DFT results

compound  symmetry  system  functional  remark  result  observed
NaGe₂  P3̄m1, No. 164  -  DFT (PBE)  -  formation energy -0.03 eV/atom  -
Ru3Co5  Pmm2  on the lattice of Fe3Co5  revTPSS  -  calculated band gap 0.00 eV  -
zinc-blende cadmium(II) sulfide  F4̄3m, No. 216  under biaxial strain of -0.5% in the (110) plane  DFT (PBEsol)  -  lowest optical phonon at the zone centre (negative if imaginary) 236.0 cm⁻¹  -
SnGe₂O₆  C222, No. 21  at 4 GPa  r2SCAN meta-GGA  -  lattice constant a 5.411 Å; lattice constant b 9.377 Å; lattice constant c 6.168 Å; density 3.820 g/cm³; mean distance to the nearest neighbour 1.741 Å; shortest distance from Sn to its first shell of neighbours 1.916 Å  -
Pd₃PtGe₂Si₂  Pm, No. 6  -  DFT (PBEsol)  -  formation energy -0.58 eV/atom  -
HgPb₄S₅  I4̄m2, No. 119  -  TPSS  -  calculated band gap 1.15 eV  -
γ-trisilicon tetranitride  -  -  PET-OMAD-S+D3(BJ) (machine-learned potential)  -  volume 8.2 Å³/atom  Si3N4 (P63/m): volume 10.39 Å³/atom (150 K, diffraction)
CO2  P6222  at 3 GPa  DFT (PBEsol)  -  volume 8.0 Å³/atom  CO2 (Pa-3) at ambient pressure: volume 14.82 Å³/atom (150 K, diffraction)
ordered Mg₀.₁₂₅Zn₀.₈₇₅S  P3m1, No. 156  under biaxial strain of +2% in the (0001) plane  DFT (PBE)  -  lattice constant a 7.897 Å; lattice constant c 6.258 Å; density 3.628 g/cm³; mean distance to the nearest neighbour 2.377 Å; shortest distance from S to its first shell of neighbours 2.364 Å; longest distance from S to its first shell of neighbours 2.466 Å  -
NbHfC₂  P6̄m2, No. 187  -  DFT (PBE)  -  formation energy -0.60 eV/atom  -
Bi2Sb2SeTe5  Cm  -  PBE+D3(BJ)  -  volume 31.0 Å³/atom  -
Zn₆S₅Te  P3m1, No. 156  -  Stillinger-Weber (force field)  -  lowest optical phonon at the zone centre (negative if imaginary) 38.19 cm⁻¹  -
ordered Ge₀.₂₅Sn₀.₇₅O  Cm, No. 8  -  HSE03  -  calculated band gap 1.96 eV  -
CuTi  R3̄m, No. 166  -  DFT-LDA  -  density of states within about 0.2 eV of the Fermi level 0.973 states/eV per atom; mean Fermi velocity 3.696 10⁵ m/s  -
Zn₂NaBaGe₂  P6̄m2, No. 187  -  DFT (PBE)  -  density 4.992 g/cm³; mean distance to the nearest neighbour 2.817 Å; lattice constant a 4.453 Å; lattice constant c 8.452 Å; mean distance from the Na site to its 12 nearest neighbours 3.153 Å  -
potassium metastannate  Pnma, No. 62  under biaxial strain of +1.5% in the (100) plane  MACE-MPA-0 (machine-learned potential)  -  volume 19.0 Å³/atom  unstrained K2SnO3 (Pnma): volume 17.66 Å³/atom (diffraction)
B2 AuZn  Pm-3m  -  DFT (PBEsol)  -  bulk modulus 142 GPa  bulk modulus 138.4 GPa (single crystal, from measured elastic constants)
Fe₃Cr₃Ge₂  P6̄m2, No. 187  -  DFT-LDA  -  density of states within about 0.2 eV of the Fermi level 1.066 states/eV per atom; spin polarisation near the Fermi level -11.95 %; largest spin moment on one atom 1.764 μB  -
Al₁₀CuW  R3̄, No. 148  -  EAM (force field)  -  bulk modulus 89 GPa  -
NaCsClI  P4/mmm  -  DFT (PBE)  -  calculated smallest direct gap 3.426 eV  -
ordered Sc₀.₂₅Ga₀.₂₅Al₀.₅N  Pm, No. 6  under biaxial strain of +1.5% in the (010) plane  DFT (PBEsol)  -  longest distance from Al to its first shell of neighbours 1.963 Å; strain normal to the (010) plane -1.032 %  -
W6AlSiC4  P-6m2  -2% uniaxial strain along [1-100]  DFT (PBE)  -  calculated band gap 0.00 eV  -
Ge2SSe  P4/mmm  -  rev-vdW-DF2  -  bulk modulus 63 GPa  -
AlBaGe  P6̄m2, No. 187  -  DFT (PBEsol)  without LO-TO splitting  highest zone-center phonon frequency 340 cm-1  -
GeBi₂SeTe₃  -  2D slab  DFT-LDA  doubtful  ionization energy 5.96 eV  -
wurtzite indium(III) arsenide  P6₃mc, No. 186  -  GFN1-xTB (tight binding)  -  shear modulus (Hill average) 14.48 GPa; Young's modulus (Hill average) 39.83 GPa; elastic constant C11 73.48 GPa; elastic constant C12 44.74 GPa; elastic constant C13 38.18 GPa; elastic constant C33 90.98 GPa  InAs (F-43m): Young's modulus 74 GPa; InAs (zincblende, F-43m): shear modulus 31.4 GPa (isotropic polycrystal average)
AlCuMn₆C₂  P4/mmm, No. 123  -  PET-OMat-S (machine-learned potential)  -  formation energy -0.12 eV/atom  -
HfN  Fm-3m  on the lattice of InN  DFT (PBEsol)  -  elastic Debye temperature 449.6 K  unstrained HfN (Fm-3m): Debye temperature 421 K (calorimetric)
InTlK₂  F4̄3m, No. 216  uniaxial strain ε = -2.4% along [110]  DFT (PBE)  -  density 4.829 g/cm³; mean distance to the nearest neighbour 3.489 Å; shortest distance from K to its first shell of neighbours 3.520 Å; longest distance from K to its first shell of neighbours 3.563 Å; mean transverse strain 0.819 %  -
Cd₃S₂Te  P3m1, No. 156  -  DFT-LDA  -  volume 26.4 Å³/atom  -
ordered GeSe₀.₅Te₀.₅  R3̄m, No. 166  -  DFT (PBEsol)  -  volume 23.5 Å³/atom  -
YRbS₂  R3̄m, No. 166  -  PET-OMAD-S (machine-learned potential)  without LO-TO splitting  highest zone-center phonon frequency 265 cm-1  -